Computed values

Task: estimate the a learned potential, on a structure that the potential relaxed and DFT didn't result for monoclinic Zn2TeCl2O3 [P2_1/m].
Answer: volume of the MLFF-optimized structure without DFT optimization 16.95 Å^3/atom, ΔEf with both energy and relaxation from an ML potential instead of DFT -1.439 eV per atom and energy relative to competing phases from a machine-learning potential, on a geometry optimized with the potential but not with DFT 25 meV/atom
Experiment gives Zn2TeCl2O3 (Pccn) a volume of 19.34 Å³/atom (123 K, diffraction).

Q: What does a learned potential, on a structure that the potential relaxed and DFT didn't give for orthorhombic TiBeGe [Cmcm]?
A: The volume of the MLFF-optimized structure without DFT optimization is 13.57 Å^3/atom, the ΔEf with both energy and relaxation from an ML potential instead of DFT is -0.165 eV per atom and the energy relative to competing phases from a machine-learning potential, on a geometry optimized with the potential but not with DFT is 283 meV/atom.

Q: What does a learned potential, on a structure that the potential relaxed and DFT didn't give for Pb3CO5 [Pnma]?
A: The volume of the MLFF-optimized structure without DFT optimization is 16.30 Å^3/atom, the ΔEf with both energy and relaxation from an ML potential instead of DFT is -1.265 eV per atom and the energy relative to competing phases from a machine-learning potential, on a geometry optimized with the potential but not with DFT is 71 meV/atom.

Q: What does a learned potential, on a structure that the potential relaxed and DFT didn't give for monoclinic AsPO4 [Cc]?
A: The volume of the MLFF-optimized structure without DFT optimization is 12.92 Å^3/atom, the ΔEf with both energy and relaxation from an ML potential instead of DFT is -1.977 eV per atom and the energy relative to competing phases from a machine-learning potential, on a geometry optimized with the potential but not with DFT is 23 meV/atom.
In experiments on AsPO4 (Pnma), the volume is 12.71 Å³/atom (diffraction).

Q: What does a learned potential, on a structure that the potential relaxed and DFT didn't give for BaAu2H2 [R3m]?
A: The volume of the MLFF-optimized structure without DFT optimization is 19.68 Å^3/atom, the ΔEf with both energy and relaxation from an ML potential instead of DFT is -0.331 eV per atom and the energy relative to competing phases from a machine-learning potential, on a geometry optimized with the potential but not with DFT is 85 meV/atom.

Q: What does a learned potential, on a structure that the potential relaxed and DFT didn't give for orthorhombic SnF2 [Ama2]?
A: The volume of the MLFF-optimized structure without DFT optimization is 17.27 Å^3/atom, the ΔEf with both energy and relaxation from an ML potential instead of DFT is -2.259 eV per atom and the energy relative to competing phases from a machine-learning potential, on a geometry optimized with the potential but not with DFT is 108 meV/atom.
Measurements on SnF2 (P212121) find a volume of 18.11 Å³/atom (diffraction). Measurements on SnF2 (monoclinic, C2/c) find a formation enthalpy of -649 kJ/mol.

Task: estimate the a learned potential, on a structure that the potential relaxed and DFT didn't result for monoclinic B2O3 [C2].
Answer: volume of the MLFF-optimized structure without DFT optimization 13.94 Å^3/atom, ΔEf with both energy and relaxation from an ML potential instead of DFT -2.633 eV per atom and energy relative to competing phases from a machine-learning potential, on a geometry optimized with the potential but not with DFT 53 meV/atom
Experiment gives B2O3 (P3121) a volume of 9.05 Å³/atom (diffraction). Experiment gives B2O3 (phase not stated) a formation enthalpy of -1263.6 kJ/mol, or -2.6193 eV/atom (298 K).

Task: estimate the a learned potential, on a structure that the potential relaxed and DFT didn't result for cubic ScCu2Tl [Fm-3m].
Answer: volume of the MLFF-optimized structure without DFT optimization 16.24 Å^3/atom, ΔEf with both energy and relaxation from an ML potential instead of DFT -0.225 eV per atom and energy relative to competing phases from a machine-learning potential, on a geometry optimized with the potential but not with DFT 24 meV/atom

Task: estimate the a learned potential, on a structure that the potential relaxed and DFT didn't result for orthorhombic Ca2MgPt [Cmcm].
Answer: volume of the MLFF-optimized structure without DFT optimization 26.52 Å^3/atom, ΔEf with both energy and relaxation from an ML potential instead of DFT -0.486 eV per atom and energy relative to competing phases from a machine-learning potential, on a geometry optimized with the potential but not with DFT 86 meV/atom

Task: estimate the a learned potential, on a structure that the potential relaxed and DFT didn't result for LiYB4 [Cmmm].
Answer: volume of the MLFF-optimized structure without DFT optimization 10.08 Å^3/atom, ΔEf with both energy and relaxation from an ML potential instead of DFT -0.438 eV per atom and energy relative to competing phases from a machine-learning potential, on a geometry optimized with the potential but not with DFT 94 meV/atom

Task: estimate the a learned potential, on a structure that the potential relaxed and DFT didn't result for orthorhombic AuAlTe2 [Pmc2_1].
Answer: volume of the MLFF-optimized structure without DFT optimization 28.90 Å^3/atom, ΔEf with both energy and relaxation from an ML potential instead of DFT -0.301 eV per atom and energy relative to competing phases from a machine-learning potential, on a geometry optimized with the potential but not with DFT 61 meV/atom

Task: estimate the a learned potential, on a structure that the potential relaxed and DFT didn't result for rhombohedral Sc2Ti3Al2C3 [R-3m].
Answer: volume of the MLFF-optimized structure without DFT optimization 14.26 Å^3/atom, ΔEf with both energy and relaxation from an ML potential instead of DFT -0.657 eV per atom and energy relative to competing phases from a machine-learning potential, on a geometry optimized with the potential but not with DFT 102 meV/atom